First-principles data

We ran r2SCAN+D3(BJ) on InGa2Sb3 (space group #119) and found that its V/N is 30 Å3/atom. As measured, BiScO3 (C2) at ambient pressure has a volume of 13.73 Å³/atom (diffraction). When BiScO3 (space group Pm-3m) (at 5 GPa) is calculated with GGA-PBEsol, the V/N is 13 Å3/atom. In experiments on AlCu (C2/m), the volume is 14.03 Å³/atom (diffraction). When AlCu (space group #194) is calculated with MACE-MPA-0 (machine-learned potential), the V/N is 16 Å3/atom. In experiments on NiSi (Pnma) at ambient pressure, the volume is 12.09 Å³/atom (diffraction). We ran PBE+SOC on NiSi (space group F-43m) (at 12 GPa) and found that its V/N is 15 Å3/atom. When HfCSe4 (space group C2/m) is calculated with GGA-PBEsol, the V/N is 24 Å3/atom. When NaLiFe2F6 (space group #38) (-2% [001] uniaxial strain) is calculated with GGA-PBEsol, the V/N is 11 Å3/atom. In the lab, Ag (Fm-3m) shows a volume of 17.05 Å³/atom (293 K, diffraction). We ran GGA-PBEsol on silver (Ag) and found that its V/N is 17 Å3/atom. We ran optB88-vdW on zinc silicon nitride (ZnSiN2) (space group #156) and found that its V/N is 11 Å3/atom.